Simulation summary

tetragonal ordered Mg<sub>0.25</sub>Hg<sub>0.25</sub>Zn<sub>0.5</sub>Se [I-42m, no. 121]
functional: AM05
atomic volume: 25.8 Å³/atom

tetragonal ordered InP<sub>0.8</sub>Sb<sub>0.2</sub> [I-4m2, no. 119]
functional: AM05
atomic volume: 27.2 Å³/atom

rhombohedral ordered Si<sub>0.5</sub>Sn<sub>0.5</sub> [R-3m, no. 166], -0.5% uniaxial strain along [0001]
functional: DFT-PBEsol
atomic volume: 26.6 Å³/atom

Ni2In-type magnesium silicide
functional: DFT-PBEsol
atomic volume: 19.2 Å³/atom
observed: Mg2Si (Fm-3m): volume 21.22 Å³/atom (diffraction)

tetragonal intermetallic TiCo<sub>4</sub>Al<sub>3</sub> [I4/mmm, no. 139]
functional: DFT-r2SCAN
atomic volume: 11.7 Å³/atom

tetragonal hafnium scandium titanium phosphide HfSc<sub>3</sub>Ti<sub>4</sub>P<sub>4</sub> [I4mm, no. 107]
functional: GAM
atomic volume: 15.8 Å³/atom

Ga3Al3TeSe2S3 [P31m], +1% biaxial strain in the (0001) plane
functional: r2SCAN+D3(BJ)
atomic volume: 24.6 Å³/atom

cubic intermetallic Mo<sub>3</sub>Bi [Pm-3n, no. 223]
functional: PET-OMAD-S (machine-learned potential)
atomic volume: 16.9 Å³/atom

triclinic ordered In<sub>0.25</sub>Ga<sub>1.25</sub>Al<sub>0.5</sub>O<sub>3</sub> [P1, no. 1]
functional: DFT-r2SCAN
remark: doubtful: the cell isn't fully relaxed
atomic volume: 10.0 Å³/atom

tetragonal intermetallic TiCoAl<sub>5</sub> [P4/mmm, no. 123]
functional: DFT-r2SCAN
atomic volume: 15.1 Å³/atom

tetragonal PtCs<sub>2</sub>F<sub>4</sub>Cl<sub>2</sub> [I4/mmm, no. 139], +1% uniaxial strain along [001]
functional: PET-MAD-S 1.6+D3(BJ) (machine-learned potential)
atomic volume: 22.3 Å³/atom

KNaIn2I2Br2 [P2/m]
functional: PET-OMAD-S (machine-learned potential)
atomic volume: 36.0 Å³/atom

tetragonal strontium tin phosphide SrSnP [P4/nmm, no. 129]
functional: DFT-HSE06
atomic volume: 28.5 Å³/atom

orthorhombic ordered Si<sub>0.5</sub>Ge<sub>0.5</sub> [Pmma, no. 51], at 3 GPa
functional: DFT-r2SCAN
atomic volume: 20.6 Å³/atom

orthorhombic IrSbTe [Pmn2<sub>1</sub>, no. 31]
functional: DFT-r2SCAN
atomic volume: 23.2 Å³/atom

hexagonal chromium tin germanide Cr<sub>3</sub>SnGe<sub>2</sub> [P6/mmm, no. 191]
functional: TM
atomic volume: 15.6 Å³/atom